Formula  Space group  Case  Theory  Volume per atom [Å³/atom]  measured
In2GaPAs2  Immm  at 2 GPa  DFT-PBE  21.3  -
fcc Ir  Fm-3m  -  DFT-PBE  14.5  volume = 14.15 Å³/atom (diffraction)
B2 RuAl  Pm-3m  +1% uniaxial strain along [111]  PET-OMAD-S (machine-learned potential)  13.2  unstrained RuAl (Pm-3m): volume = 13.39 Å³/atom (diffraction)
Sc2V2PdCu  P4/mmm  -  DFT-PBEsol  15.9  -
Ti5VC6  C2/m  -  PET-OMat-S (machine-learned potential)  10.0  -
ordered Si0.5Ge0.5O2  P21212  -  rigid-ion Morse (force field)  8.9  -
TaVO5  Pmn21  under biaxial strain of -3% in the (100) plane  DFT-PBE  12.8  unstrained TaVO5 (Pnma): volume = 16.19 Å³/atom (diffraction)
FeCo2Ni  P-6m2  -  PET-OMat-S (machine-learned potential)  10.8  -
B2 YZn  Pm-3m  pressure: 4 GPa  DFT-PBE  21.6  YZn (Pm-3m) at ambient pressure: volume = 22.56 Å³/atom (diffraction)
ordered Mg0.25Zn0.75O  Amm2  uniaxial [100] strain of +1%  DFT-PBEsol  12.4  -
ZrGe5N8  R-3m  -  SevenNet-l3i5 (machine-learned potential)  11.0  -
In4NP2Sb  P-4m2  -  DFT-PBE  25.5  -
CsRbAu2  Fm-3m  -  PET-OMAD-S (machine-learned potential)  34.5  -
CuAu-type In0.5Ga0.5P  -  -  GFN1-xTB (tight binding)  24.1  -
Sc2BiAlO6  R3  uniaxial [0001] strain of +1%  DFT-PBEsol  11.8  -
LiCuS  P4/nmm  -  PET-OMat-S (machine-learned potential)  14.5  -
Nb2Mo4IrPt  Pm  uniaxial [010] strain of -0.8%  PW91  16.2  -
cubic K3Sb  -  pressure: 2 GPa  DFT (LDA)  31.2  K3Sb (Fm-3m) at ambient pressure: volume = 38.29 Å³/atom (diffraction)
NbNiAl  Amm2  -  DFT-PBE  14.3  -
MgSnZn2O4  P3m1  -  DFT-PBEsol  13.3  -
ordered Mg0.5Zn0.5O  P3m1  under biaxial strain of +1.5% in the (0001) plane  PET-OMat-S+D3(BJ) (machine-learned potential)  12.1  -
tsumoite (BiTe)  -  under biaxial strain of +0.8% in the (0001) plane  GFN1-xTB (tight binding)  31.0  unstrained BiTe (P-3m1): volume = 33.89 Å³/atom (diffraction)
TaW4Ti3  Cmmm  -  DFT-PBE  16.6  -
TiO2  P42/nmc  -  RPBE  10.8  TiO2 (P42/mnm): volume = 10.39 Å³/atom (300 K, diffraction)
ordered HgSe0.5Te0.5  P2  -  DFT-PBEsol  27.6  -
K2Li2GeSe4  Fddd  -  SevenNet-l3i5+D3(BJ) (machine-learned potential)  26.1  -
cobalt pentlandite (Co9S8)  -  under biaxial strain of +1.5% in the (110) plane  DFT-PBEsol  13.4  unstrained Co9S8 (Fm-3m): volume = 14.39 Å³/atom (diffraction)
GaNO4  P3221  -  DFT-PBE  10.6  -
InGa2AlO6  Cm  under biaxial strain of +2% in the (010) plane  DFT-PBE  12.0  -
alpha-CuAlCl4  -  -  DFT-PBEsol  24.0  CuAlCl4 (Pna21): volume = 25.06 Å³/atom (293 K, diffraction)
2-MnP4  P-1  -  DFT-PBE  14.8  volume = 14.61 Å³/atom (diffraction)
NiSi  Pmmn  uniaxial [100] strain of -1.5%  DFT-PBEsol  11.3  unstrained NiSi (Pnma): volume = 12.09 Å³/atom (diffraction)